formula; symmetry; system; method; atomic volume [A^3/atom]; expt.
ordered BeZn₂S₂.₅Se₀.₅; P3m1, No. 156; -; r²SCAN; 18.4; -
NbSiAs; P4/nmm, No. 129; -; SG4; 15.7; volume 16.04 Å³/atom (diffraction)
SrBi₂TiO₆; R3, No. 146; at a pressure of 4 GPa; GGA-PBEsol; 14.0; -
ordered Si₁.₅Ge₀.₅C₃; Cm, No. 8; -; GGA-PBEsol; 10.0; -
TiIrCoAl; F-43m; at 12 GPa; MS-PBEl; 12.8; -
AuPd₄In; P3m1, No. 156; -; OFR2; 16.1; -
Ba2IrCu; R3m; -1.5% biaxial strain in the (0001) plane; PET-OMAD-S (machine-learned potential); 33.7; -
NbIr₃; R3̄m, No. 166; -; LDA; 14.4; NbIr3 (Pm-3m): volume 14.72 Å³/atom (diffraction)
wolframite-type GaTaO₄; -; -; r²SCAN; 10.6; -
β-cristobalite SiO2; I-42d; +3% biaxial strain in the (100) plane; Tersoff (force field); 16.5; unstrained SiO2 (P3121): volume 12.58 Å³/atom (diffraction)
Sc₂CuAl; P4/mmm, No. 123; -; AM05; 17.9; -
Ti₃TaN; Pm3̄m, No. 221; -; N12; 14.0; -